{"compound": "AlInSc4N6", "space_group": "C2/m", "method": "PBE0", "theoretical Eg^dir [eV]": 2.840}
{"compound": "RbO4Cl", "space_group": "F-43m", "system": "on the lattice of CsO4Cl", "method": "DFT (PBE)", "theoretical Eg^dir [eV]": 5.000}
{"compound": "Ga2AlSbAs2", "space_group": "P3m1", "method": "hybrid DFT (HSE06)", "theoretical Eg^dir [eV]": 0.688}
{"compound": "PbAg2AsI", "space_group": "P3m1", "system": "-1.5% biaxial strain in the (0001) plane", "method": "PBE+D3", "theoretical Eg^dir [eV]": 0.746}
{"compound": "NaNbS2", "space_group": "P63/mmc", "method": "HSE06@PBE", "theoretical Eg^dir [eV]": 1.852}
{"compound": "S", "space_group": "P3121", "method": "DFT (PBE)", "theoretical Eg^dir [eV]": 2.616}
{"compound": "Zn4MgO5", "space_group": "R3m", "system": "+3% biaxial strain in the (0001) plane", "method": "TPSS", "theoretical Eg^dir [eV]": 0.904, "experimental value": "Zn0.8Mg0.2O (alloy, Fm-3m): smallest direct gap 4.73 eV (film, abstract says band gap)"}
{"compound": "Li2RbSb", "space_group": "Fm-3m", "method": "HSEsol", "theoretical Eg^dir [eV]": 2.077}
{"compound": "SnPtS4", "space_group": "P-3m1", "system": "+1.5% biaxial strain in the (0001) plane", "method": "PBE0", "theoretical Eg^dir [eV]": 2.614}
{"compound": "orthorhombic MgSiN2", "space_group": "Pna21", "system": "+2% uniaxial strain along [100]", "method": "DFT (PBEsol)", "theoretical Eg^dir [eV]": 4.303, "experimental value": "MgSiN2 (Pna21): smallest direct gap 6.35 eV (film, optical transmittance)"}
{"compound": "GaIn3P2As2", "space_group": "Cm", "method": "DFT (r2SCAN)", "theoretical Eg^dir [eV]": 0.334}
{"compound": "Sn2ZnMgO6", "space_group": "R3", "method": "GW (G₀W₀@PBE)", "theoretical Eg^dir [eV]": 3.203}
{"compound": "half-Heusler HfNiSn", "space_group": "F-43m", "method": "DFT (PBEsol)", "theoretical Eg^dir [eV]": 1.112}
{"compound": "brookite (TiO2)", "method": "RPBE", "theoretical Eg^dir [eV]": 2.365, "experimental value": "band gap 3.2 eV (brookite, approximate)"}
{"compound": "ZrSiC2", "space_group": "R3m", "system": "+1.5% uniaxial strain along [0001]", "method": "HSE06@PBE", "theoretical Eg^dir [eV]": 1.794}
{"compound": "GaInN2", "space_group": "R3m", "system": "-3.6% biaxial strain in the (0001) plane, other dimensions held", "method": "HSE06@PBE", "theoretical Eg^dir [eV]": 1.232, "experimental value": "In0.5Ga0.5N (alloy, wurtzite, P63mc): band gap 1.75 eV (film, 295 K, optical absorption)"}